First-principles data

Task: estimate the HSE06 result for Cs3SbO4 (Imm2, orthorhombic).
Answer: mean atomic volume 27 Å^3/atom

Task: estimate the r2SCAN+rVV10 result for CO2 (P4_2/mnm, tetragonal) (at 4 GPa).
Answer: arithmetic mean of the Voigt and Reuss shear moduli 12.45 GPa, Hill-averaged Young's modulus 33.47 GPa, second-order elastic constant C11 40.37 GPa, second-order elastic constant C12 35.37 GPa and second-order elastic constant C13 29.56 GPa
As measured, CO2 (solid, Pa-3) at ambient pressure has a Young's modulus of 13.12 GPa (80 K).

Task: estimate the r2SCAN+SOC result for La2CCl2 (P-3m1, trigonal) (with the lattice vectors of Gd2CCl2).
Answer: effective mass of electrons 0.44 m_0

Task: estimate the SevenNet-l3i5 (machine-learned potential) result for MnH2 (I4/mmm) (at 10 GPa) (remark: not the ground state).
Answer: mean atomic volume 6 Å^3/atom

Q: What does PET-OMat-S (machine-learned potential) give for TaCo6Ag5 (Cmmm, orthorhombic) (remark: without LO-TO splitting)?
A: The maximum zone-center phonon frequency (no LO-TO splitting) is 221 1/cm.

Q: What does r2SCAN+D3(BJ) give for ordered Si0.5Ge0.125Sn0.375 (P3m1, trigonal) (+1.6% (0001) biaxial strain)?
A: The mean atomic volume is 26 Å^3/atom.

Q: What does PBEsol give for h-ZrRuAs?
A: The ΔHf is -0.9 eV/atom.

Task: estimate the LAK result for MoTiTe4 (P-6m2) (remark: doubtful: it includes the strain energy of another functional's geometry).
Answer: ΔHf -0.4 eV/atom

Q: What does r2SCAN give for Sr3Ga2Cu2O5Se2 (I4/mmm) (+1% uniaxial strain along [100])?
A: The energy difference ΔE with respect to the unstrained lattice is 0.484 meV atom⁻¹ and the applied uniaxial stress (σ > 0 for tension) is 1.098 GPa.

Task: estimate the r2SCAN result for TiSiC2 (P63mc) (+0.75% uniaxial strain along [11-20]).
Answer: a-axis length 3.185 Å, c-axis lattice parameter 10.66 Å, density ρ 3.529 g cm⁻³, mean NN distance 1.930 Å, shortest Ti–X distance (X in the first shell) 1.998 Å and longest Ti–neighbour distance in the first coordination sphere 2.078 Å

Q: What does PET-OMAD-S (machine-learned potential) give for RbAlSbH (P6_3mc, hexagonal)?
A: The ΔHf is -0.3 eV/atom.

Task: estimate the PBEsol result for GaAlP2 (P3m1) (-2% biaxial strain in the (0001) plane).
Answer: lattice strain Δd/d0 of the (0001) planes 0.953 %

Q: What does rev-vdW-DF2 give for GeIBr2 (C2/m) (remark: doubtful)?
A: The effective mass of electrons is 1.05 m_0.

Q: What does LDA give for Cs2Ag2ZrSe4 (C222, orthorhombic)?
A: The ΔHf is -1.0 eV/atom.

Task: estimate the mTASK result for ordered SrTa0.5Nb0.5NO2 (P4cc, tetragonal) (at 5 GPa) (remark: doubtful).
Answer: harmonic mean of the directional hole effective masses 0.466 m_0

Q: What does B1WC give for AcCd2BiO6 (R3, rhombohedral) (R3 ordered phase, 50% dissimilar pairs)?
A: The theoretical band-gap energy is 1.8 eV.

Task: estimate the rMS-RPBEl result for Ca2VO4 (Pbam, orthorhombic) (magnetic ordering: ferromagnetic) (remark: doubtful: it includes the strain energy of another functional's geometry).
Answer: ΔHf -2.6 eV/atom

Task: estimate the SG4 result for ZrSnPtSe3Te3 (Cm, monoclinic) (+2.4% (100) biaxial strain).
Answer: theoretical band-gap energy 0.0 eV

Task: estimate the HSE06 result for Ba2ZnSn (Imm2, orthorhombic).
Answer: ΔHf -0.4 eV/atom

Task: estimate the LDA result for NbPd2 (Immm) (at 3 GPa).
Answer: N(E) within ~0.2 eV of EF 0.616 states/eV per atom and avg. Fermi velocity vF 5.516 10⁵ m/s

Task: estimate the PBEsol result for Fe2Co2Ni (R3m, rhombohedral) (remark: doubtful).
Answer: N(E) within ~0.2 eV of EF 1.082 states/eV per atom and spin polarization around the Fermi energy -38.04 %

Q: What does PET-OMat-S (machine-learned potential) give for HfMnRhIr (P-42m, tetragonal)?
A: The second-order elastic constant C11 is 205.1 GPa, the second-order elastic constant C12 is 216.9 GPa, the second-order elastic constant C13 is 146.5 GPa, the second-order elastic constant C33 is 237.0 GPa and the second-order elastic constant C44 is 82.58 GPa.

Q: What does N12 give for Fe4CoTl5 (P4/mmm)?
A: The net magnetization is 1.0 μ_B/atom.

Task: estimate the MACE-MPA-0 (machine-learned potential) result for AsAl3N3Sb (Cm, monoclinic).
Answer: ΔHf -0.7 eV/atom

Task: estimate the LDA result for C34H54Te2 (P-1).
Answer: effective mass of electrons 1.57 m_0

Q: What does r2SCAN+rVV10 give for Pt10PbSi (Pmmm, orthorhombic)?
A: The theoretical band-gap energy is 0.0 eV.

Task: estimate the DD-PBE0 result for C18H10Cl2O2S2 (P-1) (-0.75% uniaxial strain along [100]).
Answer: theoretical band-gap energy 2.9 eV
In the lab, unstrained C18H10Cl2O2S2 (P-1) shows an optical gap of 2.08 eV (295 K, optical spectroscopy).

Q: What does revTPSS give for RuCo2Ni2Si10 (R3m, rhombohedral) (remark: doubtful: it includes the strain energy of another functional's geometry)?
A: The ΔHf is -0.5 eV/atom.

Task: estimate the N12 result for FePd2Ag (P4/mmm).
Answer: mean atomic volume 15 Å^3/atom

Q: What does r2SCAN give for Sc2Ni9Ga (P4/mmm, tetragonal) (under biaxial strain of +2.4% in the (001) plane, other dimensions fixed)?
A: The N(E) within ~0.4 eV of EF is 0.631 states/eV per atom, the spin polarization around the Fermi energy is -56.77 % and the largest atomic spin magnetic moment is 0.442 μ_B.

Q: What does r2SCAN give for ordered FeTe0.5Se0.5S (Pm, monoclinic) (under biaxial strain of +3% in the (100) plane, other dimensions fixed)?
A: The energy difference ΔE with respect to the unstrained lattice is 25.61 meV atom⁻¹ and the avg. in-plane stress (+ = tension) is 7.936 GPa.

Q: What does PBEsol give for Cr4AgZnSe8 (F-43m)?
A: The lowest optical-branch frequency at the BZ center (negative for an imaginary mode) is 71.32 1/cm.